formula & space group & method & remark & result & lab value \\
\hline
RuCu3 & Pm-3m & DFT-PBEsol & - & calculated density 10.08 g/cc; avg. NN distance rNN 2.571 Å; unit-cell edge length a 3.635 Å; avg. distance from Cu to its 12 NNs 2.571 Å; avg. distance from Ru to its 12 NNs 2.571 Å & - \\
Fe2MgO4 & Fd-3m & DFT-PBEsol & not the ground state; doubtful & calculated density 4.433 g/cc & density 4.51 g/cm³ (magnesioferrite, X-ray density, X-ray cell) \\
ordered Ge0.5Si0.5O2 & C2 & DFT-PBE & - & calculated density 2.803 g/cc; unit-cell edge length a 9.004 Å; length of lattice vector b 5.095 Å; c lattice constant 8.509 Å; ∠(a, c) of the conventional cell 90.91 degrees & - \\
ordered Si0.75Ge0.25O2 & P-4m2 & DFT-PBE & - & calculated density 2.163 g/cc; avg. NN distance rNN 1.625 Å; unit-cell edge length a 5.359 Å; c lattice constant 7.617 Å; avg. distance from Si to its 4 NNs 1.618 Å; avg. distance from Ge to its 4 NNs 1.722 Å & - \\
CdBaNa2Sb2 & Pmc2_1 & DFT-PBEsol & - & calculated density 4.910 g/cc; avg. NN distance rNN 3.123 Å; unit-cell edge length a 4.859 Å; length of lattice vector b 9.034 Å; c lattice constant 8.309 Å; avg. distance from Ba to its 16 NNs 3.807 Å & - \\
ordered Cs0.5Rb0.5O & Imm2 & DFT-PBEsol & - & calculated density 4.397 g/cc; avg. NN distance rNN 2.176 Å; avg. distance from Cs to its 6 NNs 2.921 Å; avg. distance from Rb to its 6 NNs 2.879 Å & - \\
ordered Al0.25Ga0.75As & Pm-3m & DFT-PBE & - & calculated density 5.728 g/cc; avg. NN distance rNN 2.688 Å; unit-cell edge length a 5.376 Å; avg. distance from Al to its 6 NNs 2.688 Å; avg. distance from Ga to its 6 NNs 2.688 Å & - \\
BiHfSrSb5 & P4/mmm & DFT-PBEsol & - & calculated density 8.432 g/cc; avg. NN distance rNN 3.213 Å; unit-cell edge length a 5.131 Å; c lattice constant 8.109 Å; avg. distance from Bi to its 8 NNs 3.153 Å; avg. distance from Sb to its 8 NNs 3.297 Å & - \\
NiPd2Co & Cmmm & DFT-PBEsol & - & calculated density 10.86 g/cc; avg. NN distance rNN 2.593 Å; unit-cell edge length a 5.295 Å; length of lattice vector b 14.43 Å; c lattice constant 2.646 Å; avg. distance from Pd to its 12 NNs 2.615 Å & - \\
ordered In0.5Ga0.5P0.25Sb0.625As0.125 & Fmm2 & DFT-PBE & - & calculated density 5.177 g/cc; avg. NN distance rNN 2.603 Å; unit-cell edge length a 8.706 Å; length of lattice vector b 8.777 Å; c lattice constant 24.91 Å; avg. distance from As to its 4 NNs 2.608 Å & - \\
TaCu3Se3S & R3m & DFT-r2SCAN & - & calculated density 5.971 g/cc; avg. NN distance rNN 2.364 Å; unit-cell edge length a 7.894 Å; c lattice constant 9.901 Å; avg. distance from S to its 4 NNs 2.320 Å; avg. distance from Se to its 4 NNs 2.458 Å & - \\
pyrite-type NiAs2 & Pa-3 & DFT-PBEsol & - & calculated density 7.454 g/cc; avg. NN distance rNN 2.368 Å; unit-cell edge length a 5.706 Å; avg. distance from Ni to its 6 NNs 2.368 Å & density 7.24 g/cm³ (pyrite, 298 K), a = 5.763 Å (pyrite, 298 K) \\
Si4Ge3C & P3m1 & DFT-PBE & - & calculated density 3.759 g/cc; avg. NN distance rNN 2.228 Å; unit-cell edge length a 3.749 Å; c lattice constant 12.42 Å; avg. distance from C to its 4 NNs 2.154 Å; avg. distance from Ge to its 4 NNs 2.363 Å & - \\
MgAs2O6 & C2/m & DFT-PBEsol & - & calculated density 4.006 g/cc; avg. NN distance rNN 1.741 Å; unit-cell edge length a 9.744 Å; length of lattice vector b 3.704 Å; c lattice constant 6.337 Å; ∠(a, c) of the conventional cell 101.7 degrees & - \\
cubic perovskite MgKF3 & - & DFT-PBE & - & calculated density 3.007 g/cc; unit-cell edge length a 4.051 Å; avg. distance from Mg to its 4 NNs 2.026 Å & density 3.188 g/cm³ (cubic perovskite, 293 K, X-ray density), a = 3.989 Å (cubic perovskite) \\
ordered W1.5Mo0.5Ru & Amm2 & DFT-r2SCAN & - & calculated density 15.43 g/cc; avg. NN distance rNN 2.704 Å; unit-cell edge length a 3.894 Å; length of lattice vector b 3.866 Å; c lattice constant 12.14 Å; avg. distance from Mo to its 8 NNs 2.715 Å & - \\
MgZnSc4N4F4 & F-43m & DFT-PBE & - & calculated density 3.583 g/cc; avg. NN distance rNN 2.058 Å; unit-cell edge length a 9.063 Å; avg. distance from Mg to its 4 NNs 2.032 Å; avg. distance from Zn to its 4 NNs 2.130 Å & - \\
Al3Pd2NiY3 & P-6 & DFT-PBE & - & calculated density 5.846 g/cc; avg. NN distance rNN 2.743 Å; unit-cell edge length a 7.261 Å; c lattice constant 3.852 Å; avg. distance from Pd to its 9 NNs 2.834 Å; avg. distance from Ni to its 9 NNs 2.834 Å & - \\
In2GaAlN4 & Pm & DFT-PBEsol & - & calculated density 6.111 g/cc; avg. NN distance rNN 1.972 Å; unit-cell edge length a 5.409 Å; length of lattice vector b 3.314 Å; c lattice constant 5.797 Å; ∠(a, c) of the conventional cell 90.06 degrees & - \\
Co2InLi3O6 & C2/m & DFT-PBEsol & - & calculated density 5.425 g/cc; avg. NN distance rNN 1.966 Å; unit-cell edge length a 5.075 Å; length of lattice vector b 8.840 Å; c lattice constant 5.032 Å; ∠(a, c) of the conventional cell 108.6 degrees & - \\
IrNi3 & Pm-3m & DFT-PBE & - & calculated density 12.95 g/cc; avg. NN distance rNN 2.556 Å; unit-cell edge length a 3.615 Å; avg. distance from Ir to its 12 NNs 2.556 Å; avg. distance from Ni to its 12 NNs 2.556 Å & - \\
B4Al4P6SbAs & Imm2 & DFT-r2SCAN & - & calculated density 3.258 g/cc; avg. NN distance rNN 2.147 Å; unit-cell edge length a 7.110 Å; length of lattice vector b 7.185 Å; c lattice constant 10.65 Å; avg. distance from As to its 4 NNs 2.255 Å & - \\
BiYSbO4Br & I4/mmm & DFT-PBEsol & - & calculated density 7.147 g/cc; avg. NN distance rNN 2.320 Å; unit-cell edge length a 5.401 Å; c lattice constant 17.96 Å; avg. distance from Bi to its 4 NNs 2.268 Å; avg. distance from Sb to its 4 NNs 2.122 Å & - \\
ordered Cd0.75Zn0.25Te0.75Se0.25 & R3m & DFT-PBE & - & calculated density 5.455 g/cc; avg. NN distance rNN 2.667 Å; unit-cell edge length a 9.076 Å; c lattice constant 11.07 Å; avg. distance from Te to its 4 NNs 2.811 Å; avg. distance from Se to its 4 NNs 2.678 Å & - \\
perovskite HfBaS3 & - & DFT-r2SCAN & - & calculated density 5.577 g/cc; avg. NN distance rNN 2.650 Å; unit-cell edge length a 7.046 Å; length of lattice vector b 9.945 Å; c lattice constant 7.003 Å; avg. distance from Hf to its 6 NNs 2.524 Å & a = 7.002, b = 9.915, c = 6.995 Å (on the paper's own axes) \\
SnCs4TeS3 & R3m & DFT-PBEsol & - & calculated density 4.026 g/cc; avg. NN distance rNN 2.966 Å; unit-cell edge length a 9.888 Å; c lattice constant 12.77 Å; mean nearest-neighbour (NN) separation for sulfur 2.408 Å; mean nearest-neighbour (NN) separation for tellurium 2.792 Å & - \\
defect chalcopyrite Al2CdS4 & - & DFT-PBEsol & - & calculated density 3.162 g/cc; avg. NN distance rNN 2.299 Å; unit-cell edge length a 5.522 Å; c lattice constant 10.14 Å; avg. distance from Al to its 4 NNs 2.263 Å & density 3.06 g/cm³ (thiogallate), a = 5.564, c = 10.32 Å (defect chalcopyrite, 298 K) \\
VEuLaPO8 & I-4m2 & DFT-PBEsol & - & calculated density 5.004 g/cc; avg. NN distance rNN 1.760 Å; unit-cell edge length a 7.259 Å; c lattice constant 6.308 Å; avg. distance from V to its 4 NNs 1.708 Å; avg. distance from P to its 4 NNs 1.557 Å & - \\
ordered Na0.5Li0.5Ta0.5Nb0.5O3 & R3 & DFT-PBE & - & calculated density 5.651 g/cc; avg. NN distance rNN 1.976 Å; unit-cell edge length a 5.401 Å; c lattice constant 13.95 Å; avg. distance from Nb to its 3 NNs 1.903 Å; avg. distance from Ta to its 3 NNs 1.912 Å & - \\
LuLaNa2O4 & I-4m2 & DFT-PBE & - & calculated density 6.011 g/cc; avg. NN distance rNN 2.295 Å; unit-cell edge length a 4.662 Å; c lattice constant 10.78 Å; avg. distance from La to its 6 NNs 2.419 Å; avg. distance from Lu to its 6 NNs 2.290 Å & - \\
ordered TaTeSe0.5S0.5 & P3m1 & PBE+D3(BJ) & - & calculated density 8.957 g/cc; avg. NN distance rNN 2.619 Å; unit-cell edge length a 3.506 Å; c lattice constant 12.68 Å; avg. distance from Se to its 3 NNs 2.591 Å; avg. distance from Te to its 3 NNs 2.792 Å & - \\
Ga5P2NAs2 & Pm & DFT-PBE & - & calculated density 4.780 g/cc; avg. NN distance rNN 2.252 Å; unit-cell edge length a 6.632 Å; length of lattice vector b 3.841 Å; c lattice constant 15.81 Å; ∠(a, c) of the conventional cell 97.83 degrees & - \\